| Compound | Symmetry | Case | Functional | Remark | Result | measured |
|---|---|---|---|---|---|---|
| Ca2Ru | Fm-3m | - | mBEEF | - | ΔHf 0.5 eV per atom | - |
| CaSO4 | Pmn21 | - | DD-r2SCANH | - | calculated min. direct gap 10.60 eV | - |
| CuAgLa2Si2 | #187 | - | PET-OMat-S (machine-learned potential) | without LO-TO splitting | ω_max(Γ) 291 1/cm | - |
| Cu4LiNaK2Se4 | #12 | - | MACE-MPA-0 (machine-learned potential) | - | elastic Debye temperature θD 232.8 K | - |
| ZrCd2N2 | #164 | - | HSE06 hybrid DFT | without LO-TO splitting | ω_max(Γ) 598 1/cm | - |
| Sc4InAl | P-6m2 | - | DFT-LDA | - | minimum optical phonon frequency ω_min at the Γ point (imaginary modes negative) 77.85 1/cm | - |
| tungsten diphosphide | #71 | - | vdW-DF | - | atomic volume 16 Å³ per atom | WP2 (Cmc21): volume 14.64 Å³/atom (diffraction) |
| LaRuRh | Imma | - | PBEsol+DMFT | - | calculated electronic band gap 0.0 eV | - |
| VNa2KO4 | #121 | at p = 2.5 GPa | MS0 | - | atomic volume 14 Å³ per atom | - |
| SnGe5N8 | F-43m | -1.6% biaxial strain in the (001) plane | r2SCAN meta-GGA | - | atomic volume 10 Å³ per atom | - |
| AlCu2Ti3 | #123 | - | GGA-PBEsol | - | minimum optical phonon frequency ω_min at the Γ point (imaginary modes negative) 111.7 1/cm; ab-plane electron-phonon resistivity at room temperature 24.48 μΩ·cm; phonon-limited resistivity along the c axis at room temperature 43.64 μΩ·cm; dimensionless electron–phonon coupling λel-ph 0.443; electron MFP at room temperature 4.176 nm | - |
| GaMgLiO3 | #44 | - | r2SCAN+rVV10 | doubtful | reciprocal of the direction-averaged inverse hole effective mass 1.543 mₑ | - |
| AlGa2P2As | #164 | - | TM | - | D(E) averaged from about 0.2 eV below to about 0.2 eV above EF 0.406 states/eV per atom | - |
| CuAgLaSr | #216 | - | HSE06 hybrid DFT | doubtful: it includes the strain energy of another functional's geometry | ΔHf -0.1 eV per atom | - |
| Ga2AlCu3S6 | #12 | - | GGA-PBEsol | - | arithmetic mean of the Voigt and Reuss shear moduli 21.56 GPa; modulus of elasticity (Hill average) 59.27 GPa; highest Γ-point phonon frequency of the simulation cell 449.2 1/cm; ΔH_mix relative to CuGaS2 (R-3m) and CuAlS2 (R-3m) 1.078 meV atom⁻¹; isotropic Poisson ratio (VRH) 0.375; polycrystalline longitudinal elastic wave velocity vl 5.148 km/s | - |
| Sn2SrTe3 | #164 | - | HSE06 hybrid DFT | - | electron band mass 0.18 mₑ | - |